Calculations on ordered Sn0.25Si0.25Ge0.5 [P-4m2] (+3.6% [001] uniaxial strain) with GGA-PBE yield a volume of 26.2 Å³/atom.
Calculations on KIn2CrF10 [Pmma] with PBE+U yield a volume of 14.6 Å³/atom.
Calculations on ordered Sn0.2Si0.8C [P3m1] ((0001) biaxial strain, ε = -0.75%) with GFN1-xTB (tight binding) yield a volume of 11.5 Å³/atom.
With GGA-PBE, we obtain for Au2In [Amm2] a volume of 20.2 Å³/atom.
Calculations on CuPdNiSn [F-43m] with GGA-PBE yield a volume of 14.8 Å³/atom.
With PET-OMat-S+D3(BJ) (machine-learned potential), we obtain for BaCaHf2O6 [Pmm2] (at 2 GPa) a volume of 14.0 Å³/atom.
With PBE+D3(BJ), we obtain for ordered Ge0.5Si0.5C [P-6m2] a volume of 14.5 Å³/atom.
Calculations on AlB2P3 [R32] with PET-OMAD-S (machine-learned potential) yield a volume of 14.6 Å³/atom.
Calculations on MoPAs [Cm] (+1.6% [100] uniaxial strain) with r²SCAN yield a volume of 16.0 Å³/atom.
With BLYP+D3(BJ), we obtain for Ga7P3Sb4 [R3m] (+2% [0001] uniaxial strain) a volume of 25.8 Å³/atom.
Calculations on Fe2CoNi [P4mm] (+1.5% [100] uniaxial strain) with EAM (force field) yield a volume of 11.4 Å³/atom.
With PET-OMat-S (machine-learned potential), we obtain for beta-pyrochlore CsW2O6 ((001) biaxial strain, ε = -2%) a volume of 15.7 Å³/atom.
With CHGNet 0.3.0 (machine-learned potential), we obtain for Lu2Si2O7 [C2/m] a volume of 12.7 Å³/atom. In the lab, it shows a volume of 12.51 Å³/atom (293 K, diffraction).
Calculations on ordered Si0.5Ge0.5 [C2/c] (2 GPa) with r²SCAN yield a volume of 20.9 Å³/atom.
With PET-MAD-S 1.6 (machine-learned potential), we obtain for Co3NiSi4 [R3] (+1.2% uniaxial strain along [0001]) a volume of 10.6 Å³/atom.
Calculations on TaMoIn6 [P4/mmm] with SevenNet-l3i5 (machine-learned potential) yield a volume of 20.7 Å³/atom.
Calculations on EuRu2GaAs [I4mm] ((001) biaxial strain, ε = +0.75%) with MACE-MPA-0 (machine-learned potential) yield a volume of 19.2 Å³/atom.
Calculations on rock-salt titanium nitride [Fm-3m] (+0.8% [111] uniaxial strain) with GGA-PBE yield a volume of 9.6 Å³/atom. Experiment gives unstrained TiN (Fm-3m) a volume of 9.51 Å³/atom (diffraction).
Calculations on RuCu3 [Pmmm] with LDA yield a volume of 11.6 Å³/atom.
With GGA-PBE, we obtain for MnFe4Ni11 [Cm] ((010) biaxial strain, ε = +1.2%) a volume of 11.4 Å³/atom.
With PBE+D3(BJ), we obtain for rutile tin dioxide [P42/mnm] ((001) biaxial strain, ε = +2%) a volume of 12.6 Å³/atom. Measurements on unstrained SnO2 (P42/mnm) find a volume of 11.91 Å³/atom (diffraction).
With MACE-MPA-0+D3(BJ) (machine-learned potential), we obtain for BaSnHf2O6 [Amm2] (+1.5% [100] uniaxial strain) a volume of 14.7 Å³/atom.
With LDA, we obtain for CdSnO2 [P4mm] a volume of 16.1 Å³/atom.
Calculations on HfZrSn2S8 [Pm] (+1% biaxial strain in the (001) plane) with PET-OMAD-S+D3(BJ) (machine-learned potential) yield a volume of 21.1 Å³/atom.